First-principles data

| formula | symmetry | case | method | remark | result | observed |
|---|---|---|---|---|---|---|
| AlAgY | Imm2 | - | HSE12s | - | N(E) within ~0.2 eV of EF 0.395 states/eV per atom | - |
| V4NO | I41md | - | PET-OMat-S (machine-learned potential) | - | bulk elastic modulus 118 GPa | - |
| Sr3Fe3Si2SbO14 | P321 | spins up-up-down | rMGGAC | - | largest atomic spin magnetic moment 4.153 Bohr magnetons | Sr3Fe3Si2SbO14 (P321): ordered moment 4.31 μB (for Fe, 1.8 K, neutron powder diffraction) |
| PtTiS4 | P-3m1 | - | DFT-PBEsol | doubtful: it includes the strain energy of another functional's geometry | formation energy per atom -1.0 eV atom⁻¹ | - |